[r2SCAN+D3(BJ)] Pb₄H₆Cl₁₀Si₄ in P1̄, #2, at 1.5 GPa (remark: doubtful): hole mass (harmonic mean over directions) = 0.839 m_e
[DFT (PBEsol)] HfGe₂SiO₈ in Pmmn, #59: onset of strong absorption (10 per μm) = 4.224 eV, reflectance at 589 nm = 13.84 %, refractive index at 589 nm = 2.185, extinction coefficient at 589 nm = 0.004, refractive index at 193 nm = 2.472, extinction coefficient at 193 nm = 0.801
[AM05] HfSiO4 in F-43m, -1.2% uniaxial strain along [110]: energy relative to the unstrained cell = 0.675 meV/atom, uniaxial stress, positive in tension = -0.779 GPa
[PBEsol+SOC] intermetallic MgTaCo₄Ga₂ in P4/mmm, #123: magnetic moment = 0.14 μB/atom
[GW (G0W0@PBE)] Mg2CdZnO4 in Pm: calculated band gap = 2.85 eV
[HSEsol] Sc₂GaSb (scandium gallium antimonide) in Cmcm, #63, -3.6% uniaxial strain along [001], other dimensions held: density of states within about 0.2 eV of the Fermi level = 0.374 states/eV per atom, energy relative to the unstrained cell = 13.82 meV/atom, uniaxial stress, positive in tension = -5.323 GPa
[DFT (PBEsol)] intermetallic TaNiGa in P6̄2m, #189, -1% biaxial strain in the (0001) plane: volume = 13.8 Å³/atom
[r2SCAN meta-GGA] Sr₂SiS₄ in Ama2, #40: hole mass (harmonic mean over directions) = 1.486 m_e
[SG4] MgZrBi in P4/nmm: formation energy = -0.41 eV/atom
[rVV10] Ga₅In₃N₇As in P3m1, #156: formation energy = -0.13 eV/atom
[DFT-LDA] intermetallic Mn₂AlGa in P4/mmm, #123: density of states within about 0.2 eV of the Fermi level = 0.560 states/eV per atom, mean Fermi velocity = 3.934 10⁵ m/s, spin polarisation near the Fermi level = -37.11 %, largest spin moment on one atom = 2.117 μB, magnetocrystalline anisotropy (positive for an easy axis) = 0.143 meV/atom, magnetocrystalline anisotropy per volume (positive for an easy axis) = 1.865 MJ/m³
[SCAN+rVV10] FeCu3 in Cmcm (remark: doubtful: it includes the strain energy of another functional's geometry): formation energy = 0.14 eV/atom
[r2SCAN meta-GGA] Cd₂HgTe₃ (cadmium mercury telluride) in P3m1, #156: elastic constant C33 = 66.65 GPa, elastic constant C44 = 12.07 GPa, Poisson's ratio (Hill average) = 0.345, longitudinal speed of sound in a polycrystal = 3.056 km/s, transverse speed of sound in a polycrystal = 1.486 km/s, elastic Debye temperature = 151.5 K
[rev-vdW-DF2] Ga₄Al₄Te₃SeS₄ in P3m1, #156, -4.5% uniaxial strain along [11-20]: volume = 25.0 Å³/atom
[r2SCAN meta-GGA] intermetallic Nb₂Cr₃Mo in R3̄m, #166: density of states within about 0.2 eV of the Fermi level = 1.057 states/eV per atom
[DFT (PBEsol)] MgAg₂SiS₂Se₂ in C2, #5 (remark: without LO-TO splitting): highest zone-center phonon = 484 cm-1
[HSE03] intermetallic PuCd₃ in Pm3̄m, #221 (remark: not the ground state): calculated band gap = 0.00 eV
[PET-MAD-S 1.6 (machine-learned potential)] Ca₃Ag₃SbP₂ in P6̄, #174: elastic constant C44 = 39.76 GPa, Poisson's ratio (Hill average) = 0.252, longitudinal speed of sound in a polycrystal = 4.544 km/s, transverse speed of sound in a polycrystal = 2.617 km/s, elastic Debye temperature = 311.0 K
[PBEsol+DMFT] intermetallic WIr₃Co₂ in C2/m, #12, -2.25% uniaxial strain along [001], other dimensions held: calculated band gap = 0.00 eV
[PET-OMat-S (machine-learned potential)] Sc3Te4 in C2/m: lowest optical phonon at the zone centre (negative if imaginary) = 71.73 cm⁻¹
[r2SCAN+D4] C9H8BrNO2 in P-1, at 4 GPa (remark: doubtful): electron effective mass = 4.76 m_e
[evGW@r2SCAN] SrSi2-type barium silicide, +1.2% biaxial strain in the (001) plane (remark: doubtful): calculated smallest direct gap = 0.322 eV [measured: BaSi2 (Pnma): smallest direct gap 1.39 eV (film, 500 nm, 295 K, direct absorption edge from photocurrent spectrum)]
[PET-OMat-S (machine-learned potential)] hcp gold in P6₃/mmc, #194: lowest optical phonon at the zone centre (negative if imaginary) = 36.54 cm⁻¹
[rMS-RPBEl] MnFe2Pd2Ni7 in Pmm2: magnetic moment = 1.28 μB/atom